First-principles data

According to GGA-PBE, Fe2CoPd [P4/mmm] has a V/N of 12.8 Å3/atom. According to PET-OMAD-S+D3(BJ) (machine-learned potential), β-Ga2Se3 [Cc, no. 9] has a V/N of 23.0 Å3/atom. Experimentally, it has a volume of 24.56 Å³/atom (diffraction). At the GGA-PBEsol level, SrPtZnGa [R3m, no. 160] shows a V/N of 22.1 Å3/atom. According to GGA-PBE, BiF3 [Pm-3m, no. 221] has a V/N of 23.6 Å3/atom. Measurements on BiF3 (Fm-3m) find a volume of 12.09 Å³/atom (295 K, diffraction).